First-principles data

Ti₄RuIrSi₄ (C2/m)
functional: HISS
longitudinal speed of sound in a polycrystal: 7.130 km/s
transverse speed of sound in a polycrystal: 3.951 km/s
elastic Debye temperature: 539.4 K

CaSF₆ (C2)
functional: HSE06
computed smallest direct gap: 6.634 eV

BaCaAg2As2 (P-3m1), +2% biaxial strain in the (11-20) plane, other dimensions held
functional: PBEsol
remark: without LO-TO splitting
highest zone-center phonon frequency: 187 cm-1

niobium monosulfide (P-6m2), biaxially strained by -2% in the (10-10) plane
functional: rev-vdW-DF2
volume: 15 Å³/atom
lab value: unstrained NbS (P-6m2): volume 15.55 Å³/atom (diffraction)

C49 titanium disilicide
functional: HSE06
lowest optical phonon at the zone centre (negative if imaginary): 200.0 cm⁻¹

ordered Rb₂Se₀.₅Te₀.₅ (P4/mmm)
functional: r2SCAN
remark: without LO-TO splitting
highest zone-center phonon frequency: 97 cm-1

In₃S (R-3m)
functional: PBEsol
resistivity times mean free path, ρλ (along c): 12.64 10⁻¹⁶ Ω m²

Ru3Ir (P63/mmc)
functional: OFR2
computed band gap: 0.0 eV

Cu₂ZnTiS₂Se₂ (Fmm2)
functional: PBEsol
lowest optical phonon at the zone centre (negative if imaginary): 56.39 cm⁻¹

SrBi₂O₄ (C2/m)
functional: optB88-vdW
remark: doubtful: it includes the strain energy of another functional's geometry
formation energy: -1.9 eV/atom

Cu₂NiCo (P4/mmm)
functional: MACE-MPA-0 (machine-learned potential)
elastic constant C44: 110.5 GPa
Poisson's ratio (Hill average): 0.309
longitudinal speed of sound in a polycrystal: 5.319 km/s
transverse speed of sound in a polycrystal: 2.798 km/s
elastic Debye temperature: 412.5 K

Mg₆La₄CdAg (Fmm2)
functional: r2SCAN
lowest optical phonon at the zone centre (negative if imaginary): 31.71 cm⁻¹

MgSnZn2Te4 (C2/m), on the lattice of CdSnZn2Te4
functional: HSE06
density of states within about 0.2 eV of the Fermi level: 0.090 states/eV per atom

RbPdO₆Br (P312), constrained to the CsPdO₆Br lattice
functional: HSE06
computed band gap: 3.2 eV

BaSr₂Bi₂ (P-3m1)
functional: r2SCAN
lowest optical phonon at the zone centre (negative if imaginary): 50.78 cm⁻¹

AgBSe₂ (Cc), at a pressure of 8 GPa
functional: r2SCAN
lowest optical phonon at the zone centre (negative if imaginary): 49.99 cm⁻¹

CrPt4 (I4/m)
functional: r2SCAN
remark: not the ground state
computed band gap: 0.0 eV

Ta₂Fe₂Ir₃Rh (Fmmm)
functional: MACE-MPA-0 (machine-learned potential)
lowest optical phonon at the zone centre (negative if imaginary): 39.54 cm⁻¹

Y₂RuZn₂ (I4/mmm)
functional: r2SCAN
formation energy: -0.3 eV/atom

Al3PAsSb (P3m1)
functional: r2SCAN
lowest optical phonon at the zone centre (negative if imaginary): 41.90 cm⁻¹

ordered Hf₀.₅Zr₀.₅RuSb (P-4m2)
functional: rVV10
volume: 22 Å³/atom

Ba₂Pb₂P₂O (I4/mmm)
functional: MACE-MPA-0 (machine-learned potential)
shear modulus (Hill average): 23.83 GPa
Young's modulus (Hill average): 61.85 GPa
elastic constant C11: 90.96 GPa
elastic constant C12: 39.74 GPa
elastic constant C13: 28.74 GPa
elastic constant C33: 84.13 GPa

barium orthogermanate (I4/mmm), uniaxial [001] strain of -1%
functional: HSE06
remark: without LO-TO splitting
highest zone-center phonon frequency: 559 cm-1

ZrMoIr₆ (P4/mmm)
functional: r2SCAN
phonon-limited resistivity at 300 K: 10 μΩ cm

η-AuSn₄ (Ccce), biaxially strained by +1.6% in the (001) plane
functional: AM05
volume: 25 Å³/atom
lab value: unstrained AuSn4 (Aea2): volume 24.84 Å³/atom (diffraction)

BaCdMgTe₃ (Cmcm)
functional: optB88-vdW
remark: doubtful: it includes the strain energy of another functional's geometry
formation energy: -1.0 eV/atom

La₆MnZnN₂ (I4/mmm)
functional: PBEsol
net magnetic moment: 0.3 μB/atom

TaNb2AsP2 (Imm2)
functional: LDA
remark: doubtful: it includes the strain energy of another functional's geometry
formation energy: -0.9 eV/atom

hafnium disulfide (R-3m), at a pressure of 1.5 GPa
functional: vdW-DF2
lowest optical phonon at the zone centre (negative if imaginary): 125.1 cm⁻¹

MgSiO3 (R32), at 8 GPa
functional: PET-OMAD-S (machine-learned potential)
mean lattice thermal conductivity at 300 K: 21.38 W/(m K)
lattice thermal conductivity across the c axis at 300 K: 18.54 W/(m K)
lattice thermal conductivity along the c axis at 300 K: 27.06 W/(m K)
mean lattice thermal conductivity at 300 K with a single isotope of each element: 21.67 W/(m K)
lab value: MgSiO3 (enstatite, Pbca) at ambient pressure: thermal conductivity 4.34 W/(m K) (293 K), thermal conductivity 4.47 W/(m K) (293 K)

magnesium nitride (R-3c), at a pressure of 16 GPa
functional: HSE06
computed band gap: 3.0 eV
lab value: Mg3N2 (Ia-3) at ambient pressure: band gap 2.8 eV

ordered InAs₀.₆₂₅Sb₀.₃₇₅ (R3m)
functional: PET-OMAD-S (machine-learned potential)
formation energy: -0.1 eV/atom